DFT results

At the PBE level, IrB [P-6m2] shows a volume of 11 Å³/atom.
According to r²SCAN+D4, triclinic Nb1 O4 Ti1 [P-1] has a volume of 11 Å³/atom.
At the HSE06 level, monoclinic Li1 S2 Sb1 [C2/c] shows a volume of 21 Å³/atom.
According to vdW-DF-cx, tetragonal Ca2 Mg1 S4 Sn1 [P4/mmm] has a volume of 22 Å³/atom.
At the r²SCAN+rVV10 level, B2O3 [Cm] (no spin) shows a volume of 13 Å³/atom. Experiment gives B2O3 (P3121) a volume of 9.05 Å³/atom (diffraction).
According to r²SCAN+rVV10, orthorhombic As1 Mn1 Sb1 Sr1 [Imm2] has a volume of 25 Å³/atom.
At the vdW-DF-cx level, orthorhombic Pt1 Rb2 Se2 [Immm] shows a volume of 29 Å³/atom.
According to r2SCAN, RbFeGaAs2 [I-4m2] has a volume of 24 Å³/atom.
At the HSEsol level, hexagonal Ba1 Na1 P1 [P63/mmc] shows a volume of 28 Å³/atom. Experiment gives Ba1 Na1 P1 (P-62m) a volume of 28.37 Å³/atom (diffraction).
At the r2SCAN level, orthorhombic F1 In1 Li2 O2 [Pmmn] shows a volume of 10 Å³/atom.
According to PBE, cubic cobalt orthogermanate [Fd-3m] has a volume of 10 Å³/atom.
According to r²SCAN+U+rVV10, WTc3N3Cl9 [Cm] has a volume of 21 Å³/atom.
According to r²SCAN+rVV10, tetragonal Bi2 Br1 O4 Tl1 [P4/mmm] has a volume of 17 Å³/atom.
At the r²SCAN+rVV10 level, monoclinic 2,4,6-trichloro-1,3,5-triazine [C2/c] shows a volume of 17 Å³/atom. Experimentally, C3N3Cl3 (Pmmn) has a volume of 21.63 Å³/atom (diffraction).
At the r²SCAN+rVV10 level, hexagonal K2 Mg1 Sn1 [P63/mmc] shows a volume of 36 Å³/atom.
According to r2SCAN, IrSbSe [Pca21] has a volume of 20 Å³/atom.